Q: What does rSCAN give for gallium antimonide-I?
A: The isotropic Poisson ratio (VRH) is 0.202, the Vickers hardness HV from an empirical formula is 5.563 GPa, the longitudinal wave speed cL in a polycrystal is 4.231 km s⁻¹, the polycrystalline shear wave velocity is 2.586 km s⁻¹ and the elastic Debye temperature θD is 277.2 K.
In the lab, GaSb (F-43m) shows a Poisson's ratio of 0.3 (sphalerite), a microindentation hardness of 4.48 GPa, a longitudinal speed of sound of 4.26 km/s (298 K), a transverse speed of sound of 2.52 km/s and a Debye temperature of 267 K.

Q: What does DFT (PBE) give for rutile vanadium dioxide (P4₂/mnm)?
A: The isotropic Poisson ratio (VRH) is 0.279, the longitudinal wave speed cL in a polycrystal is 9.101 km s⁻¹, the polycrystalline shear wave velocity is 5.041 km s⁻¹ and the elastic Debye temperature θD is 777.6 K.
In the lab, VO2 (P21/c) shows a Debye temperature of 750 K.

Q: What does r2SCAN meta-GGA give for rock-salt lead telluride?
A: The isotropic Poisson ratio (VRH) is 0.251, the longitudinal wave speed cL in a polycrystal is 3.102 km s⁻¹, the polycrystalline shear wave velocity is 1.788 km s⁻¹ and the elastic Debye temperature θD is 180.9 K.
As measured, it has a Poisson's ratio of 0.26, a longitudinal speed of sound of 2910 m/s (rock-salt, ultrasonic), a transverse speed of sound of 1610 m/s, or 1.61 km/s (300 K, ultrasonic pulse-echo) and a Debye temperature of 125 K (cubic, single crystal).

Q: What does BLYP give for B2 AuMg?
A: The isotropic Poisson ratio (VRH) is 0.319.

Task: estimate the DFT-LDA result for zinc-blende GaBi (F-43m).
Answer: isotropic Poisson ratio (VRH) 0.274, longitudinal wave speed cL in a polycrystal 3.233 km s⁻¹, polycrystalline shear wave velocity 1.804 km s⁻¹ and elastic Debye temperature θD 191.2 K

Task: estimate the rigid-ion Morse (force field) result for cubic barium stannate (optimization started from an orthorhombic Pmmm cell).
Answer: isotropic Poisson ratio (VRH) 0.251, longitudinal wave speed cL in a polycrystal 6.207 km s⁻¹, polycrystalline shear wave velocity 3.581 km s⁻¹ and elastic Debye temperature θD 490.7 K
Experiment gives BaSnO3 (Pm-3m) a Poisson's ratio of 0.221 (polycrystal, 95% dense, ultrasonic pulse-echo), a longitudinal speed of sound of 6150 m/s, or 6.15 km/s (cubic, single crystal, 298 K), a transverse speed of sound of 3.82 km/s (polycrystal, 95% dense, 295 K, ultrasonic pulse-echo) and a Debye temperature of 522 K (ceramic, from elastic constants, 95% dense, ultrasonic pulse-echo).

Task: estimate the DFT (PBEsol) result for B3 magnesium oxide.
Answer: isotropic Poisson ratio (VRH) 0.332, longitudinal wave speed cL in a polycrystal 8.095 km s⁻¹, polycrystalline shear wave velocity 4.062 km s⁻¹ and elastic Debye temperature θD 593.4 K
When MgO (periclase, Fm-3m) is measured, the longitudinal speed of sound is 9.7 km/s (298 K, isotropic aggregate (VRH)) and the Debye temperature is 942 K. When MgO (rock salt, Fm-3m) is measured, the Poisson's ratio is 0.18 (293 K) and the transverse speed of sound is 6.049 km/s (300 K, Hill average of single-crystal elastic constants, ultrasonic pulse).

Task: estimate the DFT (PBE) result for B1 scandium nitride.
Answer: isotropic Poisson ratio (VRH) 0.191, longitudinal wave speed cL in a polycrystal 9.795 km s⁻¹, polycrystalline shear wave velocity 6.057 km s⁻¹ and elastic Debye temperature θD 880.3 K
As measured, it has a Debye temperature of 721 K.

Q: What does DFT (PBEsol) give for cuprite (cuprous oxide)?
A: The isotropic Poisson ratio (VRH) is 0.479, the longitudinal wave speed cL in a polycrystal is 4.686 km s⁻¹, the polycrystalline shear wave velocity is 0.950 km s⁻¹ and the elastic Debye temperature θD is 138.8 K.
Experimentally, it has a Poisson's ratio of 0.455 (Cu2O type, Hill average from single-crystal elastic constants, ultrasonic pulse), a longitudinal speed of sound of 4.5 km/s (single crystal) and a Debye temperature of 188 K (cuprite, 298 K).

Q: What does DFT (PBE) give for MoIrSi (molybdenum iridium silicide) (F4̄3m)?
A: The isotropic Poisson ratio (VRH) is 0.363, the longitudinal wave speed cL in a polycrystal is 5.420 km s⁻¹, the polycrystalline shear wave velocity is 2.514 km s⁻¹ and the elastic Debye temperature θD is 329.6 K.

Q: What does DFT (PBEsol) give for SnZrO₃ (tin zirconium oxide) (Pm3̄m) (under 5 GPa pressure)?
A: The isotropic Poisson ratio (VRH) is 0.311, the longitudinal wave speed cL in a polycrystal is 6.920 km s⁻¹, the polycrystalline shear wave velocity is 3.621 km s⁻¹ and the elastic Debye temperature θD is 505.1 K.

Q: What does DFT (PBE) give for cubic BiGaO₃?
A: The isotropic Poisson ratio (VRH) is 0.279, the longitudinal wave speed cL in a polycrystal is 5.646 km s⁻¹, the polycrystalline shear wave velocity is 3.127 km s⁻¹ and the elastic Debye temperature θD is 454.8 K.

Q: What does DFT (PBEsol) give for rock-salt tungsten carbide?
A: The isotropic Poisson ratio (VRH) is 0.302, the longitudinal wave speed cL in a polycrystal is 6.310 km s⁻¹, the polycrystalline shear wave velocity is 3.361 km s⁻¹ and the elastic Debye temperature θD is 514.2 K.
In the lab, WC (P-6m2) shows a Poisson's ratio of 0.22 (298 K), a longitudinal speed of sound of 7.04 km/s (ceramic, hot-pressed, 2.8 wt% W2C, about 1% porosity), a transverse speed of sound of 4.4 km/s (ceramic, 98.5% dense, sound velocity measurement) and a Debye temperature of 493 K (calorimetric).

Task: estimate the r2SCAN meta-GGA result for galena (PbS) (Fm-3m).
Answer: isotropic Poisson ratio (VRH) 0.267, longitudinal wave speed cL in a polycrystal 3.743 km s⁻¹, polycrystalline shear wave velocity 2.112 km s⁻¹ and elastic Debye temperature θD 234.8 K
In experiments on it, the Poisson's ratio is 0.27 (polycrystal, PECS sintered), the longitudinal speed of sound is 3.649 km/s (295 K, Voigt-Reuss-Hill average of measured elastic constants), the transverse speed of sound is 1900 m/s (300 K, ultrasonic pulse-echo) and the Debye temperature is 229 K (rock salt, 300 K).

Task: estimate the DFT-LDA result for CdF₂ (cadmium fluoride) (Fm3̄m) (cell parameters taken from HgF₂).
Answer: isotropic Poisson ratio (VRH) 0.353
In experiments on unstrained CdF2 (fluorite, Fm-3m), the Poisson's ratio is 0.358 (295 K, Hill average of single-crystal constants, ultrasonic pulse).

Q: What does DFT-LDA give for c-silicon?
A: The isotropic Poisson ratio (VRH) is 0.223, the Vickers hardness HV from an empirical formula is 9.942 GPa, the longitudinal wave speed cL in a polycrystal is 8.798 km s⁻¹, the polycrystalline shear wave velocity is 5.256 km s⁻¹ and the elastic Debye temperature θD is 642.7 K.
In the lab, it shows a Poisson's ratio of 0.22 (polycrystal, polysilicon), a Knoop hardness of 1150 kgf/mm² (diamond, 300 K), a longitudinal speed of sound of 8.95 km/s (298 K, isotropic average from elastic moduli), a transverse speed of sound of 5.39 km/s (single crystal) and a Debye temperature of 645 K (compiled low-temperature limit).

Task: estimate the vdW-DF2 result for AlSb (F-43m) (on the lattice of GaSb).
Answer: isotropic Poisson ratio (VRH) 0.205, longitudinal wave speed cL in a polycrystal 4.375 km s⁻¹, polycrystalline shear wave velocity 2.664 km s⁻¹ and elastic Debye temperature θD 271.1 K
As measured, unstrained AlSb (F-43m) has a longitudinal speed of sound of 4.85 km/s (298 K), a transverse speed of sound of 2.84 km/s and a Debye temperature of 292 K (referred to 0 K). As measured, unstrained AlSb (zincblende, F-43m) has a Poisson's ratio of 0.33.

Q: What does DFT (PBEsol) give for the Th-Rh compound ThRh₂ (Fd3̄m)?
A: The isotropic Poisson ratio (VRH) is 0.360, the longitudinal wave speed cL in a polycrystal is 4.382 km s⁻¹, the polycrystalline shear wave velocity is 2.051 km s⁻¹ and the elastic Debye temperature θD is 262.6 K.

Task: estimate the r2SCAN meta-GGA result for vacancy-ordered double perovskite rubidium hexachlorotitanate (Fm3̄m).
Answer: isotropic Poisson ratio (VRH) 0.272, longitudinal wave speed cL in a polycrystal 3.041 km s⁻¹, polycrystalline shear wave velocity 1.702 km s⁻¹ and elastic Debye temperature θD 186.6 K

Task: estimate the DFT (PBE) result for GeSe (germanium selenide) (Fm3̄m) (cell parameters taken from SnSe).
Answer: isotropic Poisson ratio (VRH) 0.075, longitudinal wave speed cL in a polycrystal 3.539 km s⁻¹, polycrystalline shear wave velocity 2.398 km s⁻¹ and elastic Debye temperature θD 257.2 K

Q: What does r2SCAN meta-GGA give for RuO2 (Pa-3)?
A: The isotropic Poisson ratio (VRH) is 0.275, the longitudinal wave speed cL in a polycrystal is 8.258 km s⁻¹, the polycrystalline shear wave velocity is 4.601 km s⁻¹ and the elastic Debye temperature θD is 721.8 K.
When RuO2 (P42/mnm) is measured, the Debye temperature is 569 K (single crystal, calorimetric, T^3 term of specific heat).

Task: estimate the r2SCAN meta-GGA result for rock-salt yttrium antimonide.
Answer: isotropic Poisson ratio (VRH) 0.241, longitudinal wave speed cL in a polycrystal 4.470 km s⁻¹, polycrystalline shear wave velocity 2.611 km s⁻¹ and elastic Debye temperature θD 277.5 K

Q: What does r2SCAN meta-GGA give for Mo₃TlN (molybdenum thallium nitride) (Pm3̄m)?
A: The isotropic Poisson ratio (VRH) is 0.284, the longitudinal wave speed cL in a polycrystal is 5.969 km s⁻¹, the polycrystalline shear wave velocity is 3.279 km s⁻¹ and the elastic Debye temperature θD is 444.9 K.

Task: estimate the SCAN result for Y₃PbC (yttrium lead carbide) (Pm3̄m).
Answer: isotropic Poisson ratio (VRH) 0.197, longitudinal wave speed cL in a polycrystal 4.942 km s⁻¹, polycrystalline shear wave velocity 3.037 km s⁻¹ and elastic Debye temperature θD 348.2 K